DFT results

Crystal; Space group; Case; Theory; Remark; Result; expt.
Zn₂Cu₃Ge; R3̄m; -; r²SCAN+SOC; -; density of states within about 0.2 eV of the Fermi energy 0.260 states/eV per atom; -
Ta₄CuNi₂; Cmmm; -; DFT (PBEsol); -; atomic volume 14.5 Å^3/atom; -
Ta₃W₆Ti₂Nb; Immm; -; rVV10; -; density of states within about 0.4 eV of the Fermi energy 0.962 states/eV per atom; -
Bi₂SSeTe; P2₁/m; -; rVV10; -; enthalpy of formation -0.35 eV per atom; -
SrPd₂Ga₃; P6/mmm; -; DFT (PBEsol); doubtful; ħω_p,c 5.475 eV; -
lutetium niobate; F4̄3m; -; PBEsol+D3(BJ)-ATM; doubtful; mh* (harmonic average over directions) 1.894 mₑ; -
beta-NaFeO2-type zinc germanium nitride; -; +0.75% (001) biaxial strain; MACE-MPA-0 (machine-learned potential); -; "elastic strain energy 1.602 meV per atom; average in-plane normal stress (+ tensile, − compressive) 2.851 GPa"; -
Hf₂TaSe₄Te₂; P3m1; -; r²SCAN+D3(BJ); -; atomic volume 25.8 Å^3/atom; -
CaY2InO; P4/mmm; -; DFT (LDA); -; lowest optical phonon frequency at Γ (imaginary shown as negative) 112.9 1/cm; -
CsKRb₂Li₄Te₄; I4mm; -0.75% (001) biaxial strain; DFT (r2SCAN); -; static relative permittivity 8.2; -
NaLa₂NbO₆; R3; -; DFT (r2SCAN); -; electron band mass 2.63 mₑ; -
CsAgPbF6; P312; -; DFT (r2SCAN); -; atomic volume 22.5 Å^3/atom; -
ZrTa₂Rh₉; P3̄m1; -; HSE03; -; computed E_gap 0.00 eV; -
Ag₂Au; I4/mmm; under biaxial strain of +3% in the (001) plane, other dimensions fixed; MACE-MPA-0 (machine-learned potential); -; "elastic strain energy 17.60 meV per atom; average in-plane normal stress (+ tensile, − compressive) 4.737 GPa"; -
Mg₆Ga₃Si₂Ge; C2; -1.6% (001) biaxial strain; DFT (r2SCAN); without LO-TO splitting; maximum zone-center phonon frequency (no LO-TO splitting) 358 1/cm; -
BaLaNO; R3m; -; DFT (LDA); -; electron band mass 0.74 mₑ; -
KBiF₄; I4₁/amd; -; hybrid DFT (HSE06); without LO-TO splitting; maximum zone-center phonon frequency (no LO-TO splitting) 413 1/cm; -
CoTiNi₂N; P4/mmm; -; AM05; -; magnetization M 0.00 Bohr magnetons per atom; -
MgNb2O6; C2/m; on the lattice of MgV2O6; HISS+SOC; -; computed E_gap 6.32 eV; unstrained MgNb2O6 (Pbcn): optical gap 4.2 eV (single crystal, 15 K, optical absorption edge)
Cu₂HgGeTeSSe₂; P1; -; HISS; -; atomic volume 23.5 Å^3/atom; -
iron diboride; Pmmn; -; DFT (LDA); -; atomic volume 7.4 Å^3/atom; FeB2 (P6/mmm): volume 8.12 Å³/atom (diffraction)
GaIn4P2As3; Imm2; -; PET-MAD-S 1.6 (machine-learned potential); -; atomic volume 26.2 Å^3/atom; -
LaAgO3; Ama2; -; DFT (r2SCAN); without LO-TO splitting; maximum zone-center phonon frequency (no LO-TO splitting) 617 1/cm; -
TaCoCuAl; Pmm2; -; hybrid DFT (HSE06); -; "density of states within about 0.2 eV of the Fermi energy 0.418 states/eV per atom; average vF 4.602 10⁵ m/s"; -
Mg₃Te₂Cl₂; I2₁3; -; mBEEF; -; electron band mass 0.77 mₑ; -
In₂Ga₂PAs₃; R3m; under biaxial strain of +3% in the (101̄0) plane, other dimensions fixed; DFT (r2SCAN); without LO-TO splitting; maximum zone-center phonon frequency (no LO-TO splitting) 305 1/cm; -
ZrGa2-type TiAl₂; -; +2.25% shear deformation between [100] and [001]; hybrid DFT (HSE06); -; lowest optical phonon frequency at Γ (imaginary shown as negative) 223.3 1/cm; -
Na₂Li₂CaP₂; R3̄m; in the Na₂Li₂SrP₂ lattice; hybrid DFT (HSE06); without LO-TO splitting; maximum zone-center phonon frequency (no LO-TO splitting) 386 1/cm; -
EuAgTeF; P4/nmm; -; DFT (PBEsol); -; "isotropic shear modulus μ (Hill approximation) 23.73 GPa; polycrystalline Young's modulus (Hill) 62.45 GPa; elastic modulus C11 94.91 GPa; elastic modulus C12 39.48 GPa; elastic modulus C13 45.40 GPa; elastic modulus C33 64.77 GPa"; -
dimanganese boride; I4/mcm; -; hybrid DFT (HSE06); -; density of states within about 0.2 eV of the Fermi energy 0.459 states/eV per atom; -
Ti₂MoS₄Se₂; P6̄m2; -; MS0; doubtful: it includes the strain energy of another functional's geometry; enthalpy of formation -1.04 eV per atom; -
AgAlO2; P63/mmc; -; DFT (r2SCAN); -; static relative permittivity 10.0; -